Computed values

r2SCAN+rVV10 run on Si2TeSe3 (space group No. 8) finished: atomic volume = 30.0 Å³ per atom
r2SCAN+U+rVV10 run on FeOCl (space group No. 59) finished: atomic volume = 16.4 Å³ per atom; vs experimental value: volume 16.47 Å³/atom (diffraction)
r²SCAN run on Au3ScO6 (space group No. 2) finished: atomic volume = 13.5 Å³ per atom
r²SCAN run on ZrP2O7 (space group Pnnm) finished: atomic volume = 15.7 Å³ per atom; vs experimental value: ZrP2O7 (Pbca): volume 14.01 Å³/atom (diffraction)
r2SCAN+U run on Er2V2O7 (space group Fd-3m) finished: atomic volume = 11.1 Å³ per atom
r²SCAN run on hexagonal Pd2As finished: atomic volume = 15.6 Å³ per atom; vs experimental value: Pd2As (Cmc21): volume 14.98 Å³/atom (diffraction)
r²SCAN run on YAlO3 (space group No. 74) finished: atomic volume = 10.1 Å³ per atom; vs experimental value: YAlO3 (P63/mmc): volume 12.34 Å³/atom (diffraction)
r²SCAN run on double perovskite Ba2ScTaO6 (space group No. 225) finished: atomic volume = 14.0 Å³ per atom
r²SCAN run on Ca3V2O3S4 (space group No. 173) finished: atomic volume = 17.9 Å³ per atom
r²SCAN run on Be2Sn2As3P (space group C2) finished: atomic volume = 21.6 Å³ per atom
r²SCAN run on Sr7Zr(BO3)6 (space group No. 148) finished: atomic volume = 13.3 Å³ per atom
r²SCAN run on MgInCr4Se8 (space group No. 216) finished: atomic volume = 22.6 Å³ per atom
r²SCAN run on InAlO3 (space group No. 62) finished: atomic volume = 9.8 Å³ per atom
r²SCAN run on Ba3Sc2TeO9 (space group No. 186) finished: atomic volume = 14.6 Å³ per atom
r²SCAN run on CuAlGeS4 (space group No. 82) finished: atomic volume = 20.4 Å³ per atom
r2SCAN+rVV10 run on Y3N2 (space group R-3m) finished: atomic volume = 18.3 Å³ per atom